1. cementite (iron carbide) (space group Pnma): DFT-HSE06 ΔH$_{f}$ 0.24 eV per atom [measured: formation enthalpy 5.8 kcal/mol (α, 298 K)]
2. 2-manganese tetraphosphide: r2SCANh ΔH$_{f}$ -0.23 eV per atom
3. thallium(I) telluride (Tl$_{2}$Te) (space group C2/c): vdW-DF2 (remark: it relaxed far from the starting structure) ΔH$_{f}$ -0.36 eV per atom [measured: formation enthalpy -80.3 kJ/mol (298 K)]
4. iridium diselenide (IrSe$_{2}$) (space group Pnma): r2SCAN+rVV10, corrected for spin-orbit coupling ΔH$_{f}$ -0.41 eV per atom
5. xenotime ytterbium phosphate: r2SCANh ΔH$_{f}$ -3.18 eV per atom [measured: formation enthalpy -1937 kJ/mol (powder, 298 K, oxide-melt drop solution calorimetry)]
6. Ta$_{2}$AlC MAX phase: OFR2 ΔH$_{f}$ -0.57 eV per atom
7. half-Heusler HfPtSn: r2SCANh ΔH$_{f}$ -1.17 eV per atom
8. ThCr2Si2-type BaPd$_{2}$As$_{2}$: rev-vdW-DF2 ΔH$_{f}$ -0.78 eV per atom
9. NaCl-type strontium selenide: r2SCAN+D4 ΔH$_{f}$ -2.37 eV per atom [measured: formation enthalpy -385.8 kJ/mol (298 K)]
10. CuFeS2 (space group I-42d): r2SCAN+D4 ΔH$_{f}$ -0.55 eV per atom [measured: formation enthalpy -190.4 kJ/mol (tetragonal, 298 K)]
11. Y3Ga5O12 (space group Ia-3d): r2SCANh ΔH$_{f}$ -2.85 eV per atom
12. Tl$_{2}$TeBr$_{6}$ (space group P4/mnc): HSEsol ΔH$_{f}$ -0.63 eV per atom
13. double perovskite Cs2TlAgBr6: vdW-DF3-opt2 ΔH$_{f}$ -1.06 eV per atom
14. η-TiNi$_{3}$ (space group P6$_{3}$/mmc): DFT-r2SCAN ΔH$_{f}$ -0.47 eV per atom [measured: formation enthalpy -140.16 kJ/mol (298 K)]
15. LaTi2Al20 (space group Fd-3m): vdW-DF3-opt2 ΔH$_{f}$ -0.26 eV per atom
16. Cs5P5Se12 (space group P-4): revPBE+D3 ΔH$_{f}$ -0.58 eV per atom
17. θ-Fe$_{4}$Al$_{13}$: vdW-DF3-opt2 ΔH$_{f}$ -0.34 eV per atom
18. C15 LaRu$_{2}$: rev-vdW-DF2 ΔH$_{f}$ -0.11 eV per atom
19. LuNiSi$_{3}$ (space group Cmmm): DFT-r2SCAN ΔH$_{f}$ -0.67 eV per atom
20. Pd2TiIn (space group Fm-3m): DFT-HSE06 ΔH$_{f}$ -0.69 eV per atom
21. Rb$_{5}$Li$_{6}$B$_{11}$O$_{22}$ (space group C2): r2SCAN+rVV10 ΔH$_{f}$ -2.53 eV per atom
22. AgPd(IO3)3 (space group P-1): vdW-DF2 ΔH$_{f}$ -0.40 eV per atom
23. Ba$_{2}$B$_{10}$O$_{17}$ (space group P$\bar{1}$): DFT-PBE (remark: it relaxed far from the starting structure) ΔH$_{f}$ -2.58 eV per atom
24. AuGa$_{2}$ (space group Fm$\bar{3}$m): BLYP ΔH$_{f}$ -0.27 eV per atom
25. sodium lutetium sulfide (NaLuS$_{2}$) (space group R$\bar{3}$m): revPBE ΔH$_{f}$ -1.78 eV per atom
26. Zr5Sn3 (space group P63/mcm): rev-vdW-DF2 ΔH$_{f}$ -0.59 eV per atom [measured: formation enthalpy -569.6 kJ/mol, or -0.7379 eV/atom (direct synthesis calorimetry)]
27. melilite-type Ca$_{2}$ZnSi$_{2}$O$_{7}$: HSEsol ΔH$_{f}$ -2.94 eV per atom
28. LiNO3 (lithium nitrate) (space group R-3c): DFT-HSE06 ΔH$_{f}$ -0.95 eV per atom [measured: formation enthalpy -482.3 kJ/mol (trigonal, 298 K)]
29. La2O2Te (space group I4/mmm): PBE0 ΔH$_{f}$ -3.22 eV per atom
30. AlB2-type tantalum diboride: r2SCAN+D3 ΔH$_{f}$ -0.71 eV per atom [measured: formation enthalpy -209.2 kJ/mol (hexagonal, 298 K)]
31. diplatinum silicide (Pt$_{2}$Si) (space group I4/mmm): DFT-PBEsol ΔH$_{f}$ -0.75 eV per atom [measured: formation enthalpy -213 kJ/mol (298 K)]
32. rock-salt ThC (space group Fm-3m): optB86b-vdW ΔH$_{f}$ -0.37 eV per atom [measured: formation enthalpy -125.6 kJ/mol (298 K)]